[B3PW91] ZrHfN2O (space group I4mm): volume = 17.4 Å^3/atom
[PET-OMat-S (machine-learned potential)] Ti3VCrN5 (space group R3m), +1% biaxial strain in the (0001) plane: volume = 9.4 Å^3/atom
[HSE06 hybrid DFT] In4Al2Ba3 (space group C2/m), P = 3 GPa: volume = 30.0 Å^3/atom
[TM] Pt2Mo (space group Immm), P = 4 GPa: volume = 14.8 Å^3/atom [experiment: Pt2Mo (Immm) at ambient pressure: volume 15.06 Å³/atom (diffraction)]
[DFT (PBEsol)] Ru2LaSi2 (space group I4/mmm): volume = 17.4 Å^3/atom
[rVV10] C6H4S4 (space group P-1), P = 3 GPa: volume = 12.3 Å^3/atom [experiment: C6H4S4 (P-1) at ambient pressure: volume 14.46 Å³/atom (100 K, diffraction)]
[PET-MAD-S 1.6 (machine-learned potential)] Ca2LaNbO6 (space group P21/c), +0.5% uniaxial strain along [001]: volume = 13.9 Å^3/atom
[DFT (PBEsol)] BiTeS (space group C2/m), (001) biaxial strain, ε = +1%: volume = 30.3 Å^3/atom